PW91 gives the (100) facet of tungsten cobalt silicide (WCoSi) (Pnma, no. 62) (9.0-Å-thick slab) a theoretical electronic band gap of 0.0 eV. GLLB-SC gives the (112̄0) facet of cadmium zinc telluride (CdZnTe₂) (P3m1, no. 156) (6.8-Å-thick slab) a theoretical electronic band gap of 3.2 eV. LDA predicts that the (112̄0) facet of lanthanum nickel silicide (La₂NiSi₃) (P6̄m2, no. 187) (6.0-Å-thick slab) has a theoretical electronic band gap of 0.0 eV. RPBE gives an ultrathin sheet of chromic chloride (CrCl₃) a theoretical electronic band gap of 1.7 eV. WC gives B2 IrAl a theoretical electronic band gap of 0.0 eV. LDA gives the (112̄0) facet of As1 Ga1 In1 Sb1 (R3m, no. 160) (8.5-Å-thick slab) a theoretical electronic band gap of 0.7 eV. When NaBiS2 (alloy, Fm-3m) is measured, the band gap is 1.4 eV (nanostructure, optical absorption). HSE06@PBE gives NaBiS2 (R-3m) a theoretical electronic band gap of 2.1 eV. PBEsol0 predicts that B6N3As2P (P31m) has a theoretical electronic band gap of 1.6 eV. HSE03 predicts that Mg1 O2 S3 Zn4 (Imm2, no. 44) has a theoretical electronic band gap of 1.8 eV. LDA gives silver gold rhenium oxide (AgAuRe₂O₈) (I4̄, no. 82) a theoretical electronic band gap of 1.0 eV. Experimentally, ZnIn2S4 (R3m) has a band gap of 2.86 eV (single crystal, optical absorption at room temperature). HSE06 gives rhombohedral ZnIn2S4 (R3m) a theoretical electronic band gap of 1.2 eV. HSE06@PBE gives an ultrathin sheet of As1 Cd2 P1 Se6 (R3, no. 146) (number of layers: 2) a theoretical electronic band gap of 1.8 eV. Experimentally, bulk AlN (zincblende, F-43m) has a band gap of 5.34 eV. HSE06@PBE predicts that the (110) facet of aluminium nitride (AlN) (F4̄3m, no. 216) (4.6-Å-thick slab) has a theoretical electronic band gap of 2.9 eV. Experimentally, bulk CdSe (hexagonal, point group 6mm) has a band gap of 1.67 eV (single crystal, 298 K, direct). LDA gives the (001) surface of CdSe (Fm-3m) (17.2 Å film) a theoretical electronic band gap of 0.0 eV. GW (G0W0@PBE) predicts that gallium aluminum antimonide (GaAlSb₂) (P4̄m2, no. 115) has a theoretical electronic band gap of 0.9 eV. In experiments on MgAg (Pm-3m), the band gap is 0 eV (metallic, no gap). revPBE predicts that MgAg intermetallic (Pm3̄m, no. 221) has a theoretical electronic band gap of 0.0 eV. Experimentally, bulk Y2O3 (Ia-3) has a band gap of 5.6 eV (approximate value). HSE06@PBE predicts that the (0001) facet of yttrium(III) oxide (Y₂O₃) (R3̄c, no. 167) (10.1-Å-thick slab) has a theoretical electronic band gap of 3.8 eV. PBE gives the (010) facet of indium gallium aluminum phosphide (InGa₂AlP₄) (Cm, no. 8) (9.9-Å-thick slab) a theoretical electronic band gap of 1.1 eV. Experiment gives CoCl2 (R-3m) a band gap of 3.9 eV (film, 1 layer, scanning tunnelling spectroscopy at low temperature). LDA (VWN) gives an ultrathin sheet of CdCl2-type cobalt dichloride (R3̄m, no. 166) (1-layer-thick film) a theoretical electronic band gap of 0.0 eV. PBE predicts that the (110) facet of α-HAlO₂ (4.1-Å-thick slab) has a theoretical electronic band gap of 3.9 eV. PW91 gives the (0001) facet of ScHf₃ intermetallic (P6₃/mmc, no. 194) (7.6-Å-thick slab) a theoretical electronic band gap of 0.0 eV. In the lab, bulk ZnO (hexagonal) shows a band gap of 3.3 eV (298 K, direct, approximate). HSE06@PBE gives the (001) surface of rock-salt ZnO (Fm-3m) (10.8 Å film) a theoretical electronic band gap of 2.3 eV. As measured, BaTiO3 (tetragonal, P4mm) has a band gap of 3.3 eV. PBEsol gives rhombohedral barium titanium oxide a theoretical electronic band gap of 2.3 eV. When TaNO (P21/c) is measured, the band gap is 2.29 eV. PBE gives baddeleyite-type TaNO a theoretical electronic band gap of 1.9 eV. vdW-DF-C09 predicts that LuVS4 (I41/amd) has a theoretical electronic band gap of 0.5 eV. HSE06@PBE gives the (100) facet of Al5 N1 P4 (Imm2, no. 44) (7.5-Å-thick slab) a theoretical electronic band gap of 2.3 eV. In the lab, SnSSe (alloy, P-3m1) shows a band gap of 1.59 eV (nanostructure, diffuse reflectance). PBEsol+D3(BJ) gives a sheet of Janus SnSSe (P3m1) (2 layers) a theoretical electronic band gap of 0.7 eV. PBE+D3(BJ) gives Mo2 S3 Se3 W1 (Cm, no. 8) a theoretical electronic band gap of 0.8 eV. As measured, In3Al2P5 (alloy, P63mc) has a band gap of 2.23 eV (nanostructure, 300 K, photoluminescence). PBE predicts that the (11-20) surface of In3Al2P5 (R3m) (4.1 Å film) has a theoretical electronic band gap of 2.0 eV. HSE06@PBE gives the (100) facet of indium gallium phosphide (In₂GaP₃) (I4̄m2, no. 119) (6.1-Å-thick slab) a theoretical electronic band gap of 1.0 eV. HSE06@PBE gives aluminum gallium nitride (AlGaN₂) (P3m1, no. 156) a theoretical electronic band gap of 4.0 eV. In the lab, Lu2Si2O7 (C2/m) shows an optical gap of 7.15 eV (10 K, exciton peak in synchrotron VUV luminescence excitation). HSE06 gives Lu2Si2O7 (C2/m) a theoretical electronic band gap of 6.4 eV.